{"formula": "GaFe3Si2", "sg": "No. 191", "case": "(0001) plane strained biaxially by -0.8%", "xc": "DFT (r2SCAN)", "DOS near E_F (about ±0.4 eV) [states/eV per atom]": 0.340, "maximum phonon frequency at Γ (simulation cell) [cm⁻¹]": 458.1, "largest atomic spin magnetic moment [μB]": 1.993, "total energy per atom referenced to zero strain [meV per atom]": 1.813, "average in-plane stress (tensile positive) [GPa]": -2.967}
{"formula": "La3YPSbBi2", "sg": "No. 6", "xc": "hybrid DFT (HSE06)", "DOS near E_F (about ±0.4 eV) [states/eV per atom]": 0.116, "mixing energy relative to La4PSbBi2 and Y4PSbBi2 in the P2/m structure [meV per atom]": 5.652}
{"formula": "fluorite-type LaH2", "sg": "Fm-3m", "xc": "BEEF-vdW", "DOS near E_F (about ±0.4 eV) [states/eV per atom]": 0.344, "orientationally averaged unscreened plasma frequency [eV]": 3.715, "ρ_0λ averaged over transport directions [10⁻¹⁶ Ω m²]": 17.34, "expt.": "LaH2 (Fm-3m): plasma energy 3.88 eV (film, ellipsometry)"}
{"formula": "TiHf2S3Se2Te", "sg": "No. 8", "xc": "optB88-vdW", "DOS near E_F (about ±0.4 eV) [states/eV per atom]": 0.314}
{"formula": "bcc vanadium", "xc": "HSE12", "DOS near E_F (about ±0.4 eV) [states/eV per atom]": 1.160}
{"formula": "AlAgY", "sg": "No. 187", "xc": "optB86b-vdW", "DOS near E_F (about ±0.4 eV) [states/eV per atom]": 0.625}
{"formula": "Cu3Au3Ti2ZrHf3", "sg": "No. 35", "xc": "hybrid DFT (HSE06)", "DOS near E_F (about ±0.4 eV) [states/eV per atom]": 0.424}
{"formula": "GaB2N2P", "sg": "No. 156", "xc": "BEEF-vdW", "DOS near E_F (about ±0.4 eV) [states/eV per atom]": 0.101}
{"formula": "NbTaZr2Ge2", "sg": "No. 71", "xc": "WC", "DOS near E_F (about ±0.4 eV) [states/eV per atom]": 0.526}
{"formula": "Bi5Ti2Se12", "sg": "No. 12", "xc": "DFT (PBEsol)", "DOS near E_F (about ±0.4 eV) [states/eV per atom]": 0.344, "G_H [GPa]": 15.81, "VRH Young's modulus [GPa]": 42.37, "ν_H": 0.340, "polycrystalline longitudinal elastic wave velocity v_l [km s⁻¹]": 3.077, "transverse sound velocity v_t of the polycrystalline aggregate [km s⁻¹]": 1.516}
{"formula": "PbSn2Cu3", "sg": "No. 155", "xc": "r2SCAN+rVV10", "DOS near E_F (about ±0.4 eV) [states/eV per atom]": 0.332}
{"formula": "PdAgCo8", "sg": "No. 12", "xc": "hybrid DFT (HSE06)", "remark": "doubtful: the cell isn't fully relaxed", "DOS near E_F (about ±0.4 eV) [states/eV per atom]": 0.360, "spin polarization ratio near the Fermi energy [%]": -38.43, "largest atomic spin magnetic moment [μB]": 2.311}